Simulation summary

| formula | symmetry | system | method | result | lab value |
|---|---|---|---|---|---|
| PbSrTi2O6 | P4/mmm | at 10 GPa | revTPSS | m_h* (harmonic average over directions) 0.469 m0 | - |
| Ga₂LiPd | Fm3̄m | under an applied pressure of 5 GPa | r²SCAN | a 6.017 Å; density ρ 7.710 g/cm3; mean nearest-neighbor separation 2.605 Å | Ga2LiPd (Fm-3m) at ambient pressure: a = 6.055 Å (diffraction) |
| LaNb₂O₈Y | C2 | - | LDA | a 7.038 Å; b 11.01 Å; c-axis lattice parameter 5.063 Å; density ρ 6.019 g/cm3; mean nearest-neighbor separation 1.955 Å; lattice parameter β (conventional cell) 130.4 ° | - |
| Nb2CGe MAX phase | P63/mmc | - | r²SCAN | cell volume per atom 14 A^3/atom | - |
| Tl2Pb2CuO6 | I4/mmm | at 5 GPa | LDA | calculated band-gap energy 0.0 eV | - |
| Be₂CLi₂S | P4mm | - | GW (G0W0@LDA) | calculated band-gap energy 2.4 eV | - |
| Ag₂Al₄MoNb | Pmm2 | ε_biax = -0.8% in the (100) plane | GGA-PBEsol | longest Ag–neighbour distance in the first coordination sphere 2.912 Å; out-of-plane strain ε_⊥ for the (100) orientation 1.012 % | - |
| O₆Si₂Ti | C222 | ε_biax = -2% in the (001) plane | GGA-PBE | strain energy per atom 4.624 meV per atom; mean in-plane normal stress in the tension-positive convention -2.166 GPa | - |